Calculated properties

WGeSi (#107); GGA-PBEsol; mean atomic volume: 14.1 Å³/atom
Ba2PbZrO6 (#123); GGA-PBEsol; mean atomic volume: 15.3 Å³/atom
L10 iron palladium; MACE-MPA-0 (machine-learned potential); mean atomic volume: 14.0 Å³/atom
Sb (antimony) (#64); DFT-LDA; mean atomic volume: 29.3 Å³/atom [experimental value: Sb (R-3m): volume = 30.14 Å³/atom (diffraction)]
Co3NiSi8 (#221), 12 GPa; SevenNet-0 (machine-learned potential); mean atomic volume: 12.1 Å³/atom
TlRbAu2O4 (#38); MACE-MPA-0+D3(BJ) (machine-learned potential) (remark: doubtful: it relaxed to a cell whose proportions differ from the given one's by over 8%); mean atomic volume: 20.0 Å³/atom
delafossite copper scandium oxide (#166); rigid-ion Morse (force field); mean atomic volume: 12.7 Å³/atom [experimental value: volume = 12.75 Å³/atom (diffraction)]
GeBi2Te4 (R-3m), -1% biaxial strain in the (0001) plane; GFN1-xTB (tight binding); mean atomic volume: 28.0 Å³/atom [experimental value: unstrained GeBi2Te4 (R-3m): volume = 29.61 Å³/atom (diffraction)]
ScLiSn (#216); PET-MAD-S 1.6 (machine-learned potential); mean atomic volume: 20.9 Å³/atom
ordered HgS0.5Te0.5 (#129), 3 GPa; DFT-LDA; mean atomic volume: 22.8 Å³/atom
hcp palladium (#194); GFN1-xTB (tight binding); mean atomic volume: 15.9 Å³/atom [experimental value: Pd (Fm-3m): volume = 14.71 Å³/atom (diffraction)]
SrPb (#63); GGA-PBEsol; mean atomic volume: 35.4 Å³/atom [experimental value: volume = 35.66 Å³/atom (diffraction)]
Li8SnO6 (octalithium stannate) (#148); GGA-PBE; mean atomic volume: 9.0 Å³/atom [experimental value: volume = 8.77 Å³/atom (diffraction)]
SrNbO2Se (#123); AM05; mean atomic volume: 17.2 Å³/atom
GaBSb2 (#160); GGA-PBEsol; mean atomic volume: 23.4 Å³/atom
CaZn5O6 (#156); MACE-MPA-0 (machine-learned potential); mean atomic volume: 13.3 Å³/atom